Within DFT-PBEsol, YHfZn2 (P4/mmm, #123) is found to have an average volume per atom of 19 Å3/atom.
HfPtSi (F-43m, #216) (-1% uniaxial strain along [001]) was studied in SCAN, where its average volume per atom equals 18 Å3/atom. Experiment gives unstrained HfPtSi (Pnma) a volume of 15.91 Å³/atom (diffraction).
Be2Zn3Se4Te (Imm2, #44) was studied in PET-MAD-S 1.6+D3(BJ) (machine-learned potential), where its shear modulus (VRH average) equals 36.56 GPa, its E_Hill equals 92.39 GPa, its isotropic Poisson ratio (VRH) equals 0.264, its polycrystalline longitudinal sound velocity equals 4.695 km s⁻¹, its shear sound speed (polycrystalline) equals 2.661 km s⁻¹ and its Debye temperature from elastic constants equals 318.5 K.
Within r2SCAN+rVV10, AcHgO6I (P312, #149) (+3% biaxial strain in the (10-10) plane) is found to have a calculated minimum direct band gap of 1.986 eV.
Within DFT-r2SCAN, Nb3Ru4Cu (I4/mmm) is found to have a phonon-limited in-plane resistivity ρab at 300 K of 30.15 micro-ohm cm, a phonon resistivity ρph parallel to c at T = 300 K of 29.52 micro-ohm cm, a λe-ph of 0.503 and a conduction-electron mean free path at 300 K of 20.36 nm.
Within optB88-vdW, CaF2-type nickel disilicide (+4.5% shear strain between [110] and [001]) is found to have a frequency of the lowest Γ-point optical mode (negative values denote imaginary frequencies) of 266.0 cm-1.
In2Ga2SSe3 (Pm, #6) (-2% biaxial strain in the (001) plane) was studied in HSE06+D3(BJ), where its calculated minimum direct band gap equals 1.773 eV, its energy relative to the unstrained structure equals 6.922 meV/atom and its avg. in-plane stress (+ = tension) equals -2.289 GPa.
Within r2SCAN+D3(BJ)-ATM, calcium metaniobate (C2/m, #12) (-1% biaxial strain in the (001) plane) is found to have a mean high-frequency relative permittivity of 3.966 and an isotropically averaged refractive index n(λ → ∞) of 1.991. Measurements on unstrained CaNb2O6 (fersmite, Pbcn) find a refractive index of 2.1 (single crystal, middle principal value).
Within DFT (LDA), Sr6Al4AsP7 (P1, #1) (remark: doubtful: it includes the strain energy of another functional's geometry) is found to have a formation energy from the elements of -1.0 eV atom⁻¹.
BeZn3Se4 (P-4m2, #115) was studied in DFT-r2SCAN, where its formation energy from the elements equals -0.8 eV atom⁻¹.
Within DFT-PBEsol, BaTiO3 (Amm2) (+2.25% shear strain between [100] and [001]) is found to have an energy relative to the unstrained structure of 1.839 meV/atom and a shear stress of 2.316 GPa.
LaAuZn2Sn (Imm2, #44) was studied in DFT-r2SCAN, where its average volume per atom equals 22 Å3/atom.
LaMnNbO6 (P312, #149) was studied in PET-OMat-S (machine-learned potential), where its frequency of the lowest Γ-point optical mode (negative values denote imaginary frequencies) equals 69.27 cm-1.
Within DFT (LDA), GaAl3As2Sb2 (P3m1, #156) is found to have an average volume per atom of 25 Å3/atom.
Within DFT-PBEsol, Sr3SbBr3 (Pm-3m, #221) is found to have an effective mass of electrons of 0.36 m₀.
Pb2SiGe3 (P3m1, #156) was studied in MS-PBEl, where its density of states within about 0.4 eV of the Fermi energy equals 0.136 states/eV per atom.
Within rev-vdW-DF2, diphosphorus trisulfide (Pnma, #62) is found to have an effective mass of electrons of 0.40 m₀.
Al4As3Sb (Pmm2) (+0.5% biaxial strain in the (001) plane) was studied in GFN1-xTB (tight binding), where its average volume per atom equals 23 Å3/atom.
Within DFT-HSE06, SrNiAuCd (R3m, #160) is found to have a density of states within about 0.2 eV of the Fermi energy of 0.380 states/eV per atom and a Fermi velocity averaged over the Fermi surface of 6.967 10⁵ m/s.
Within DFT-PBEsol, Ca2PH (P-3m1, #164) is found to have a formation energy from the elements of -0.7 eV atom⁻¹.
CdHg3Se4 (P-43m, #215) was studied in Stillinger-Weber (force field), where its mixing energy relative to CdSe and HgSe in the F-43m structure equals 0.059 meV/atom.
Within MACE-MPA-0 (machine-learned potential), VRh3 (Pm-3m) (+0.75% uniaxial strain along [111]) is found to have a frequency of the lowest Γ-point optical mode (negative values denote imaginary frequencies) of 115.3 cm-1.
Within WC, CoPtCu (Imm2) is found to have a density of states within about 0.2 eV of the Fermi energy of 1.030 states/eV per atom, a Fermi velocity averaged over the Fermi surface of 2.910 10⁵ m/s, a degree of spin polarisation around EF of -67.98 % and a maximum local spin moment of 1.806 μ_B.
Ca3MgCu2 (P4/mmm, #123) (+1% biaxial strain in the (100) plane, other dimensions held) was studied in PET-OMat-S (machine-learned potential), where its energy relative to the unstrained structure equals 1.064 meV/atom and its avg. in-plane stress (+ = tension) equals 0.656 GPa.